Computed values

PBE gives InAlNSb (P3m1) (-1% uniaxial strain along [0001]) (remark: without LO-TO splitting) a highest zone-center phonon of 653 cm⁻¹. PBE predicts that wurtzite magnesium oxide (under +3.6% shear between [1-100] and [0001]) (remark: without LO-TO splitting) has a highest zone-center phonon of 523 cm⁻¹. In the lab, unstrained MgO (rocksalt, Fm-3m) shows a highest zone-centre phonon of 396 cm⁻¹ (single crystal, 300 K, infrared spectroscopic ellipsometry). SevenNet-l3i5 (machine-learned potential) predicts that Cs2Pb2I3Br3 (Pmm2) (remark: without LO-TO splitting) has a highest zone-center phonon of 129 cm⁻¹. MACE-MPA-0 (machine-learned potential) gives MgFeTe<sub>2</sub> (#115) (remark: not the ground state; without LO-TO splitting) a highest zone-center phonon of 246 cm⁻¹. PET-OMat-S (machine-learned potential) predicts that In<sub>2</sub>B<sub>3</sub>PSb<sub>4</sub> (#160) (remark: without LO-TO splitting) has a highest zone-center phonon of 705 cm⁻¹. PBEsol predicts that ordered InP<sub>0.5</sub>Sb<sub>0.5</sub> (#160) (external pressure of 8 GPa) (remark: without LO-TO splitting) has a highest zone-center phonon of 337 cm⁻¹. rVV10 predicts that manganese(III) chloride (#153) (remark: not the ground state; without LO-TO splitting) has a highest zone-center phonon of 357 cm⁻¹. PET-OMat-S (machine-learned potential) predicts that MnAl3 (Pm-3m) (remark: without LO-TO splitting) has a highest zone-center phonon of 357 cm⁻¹.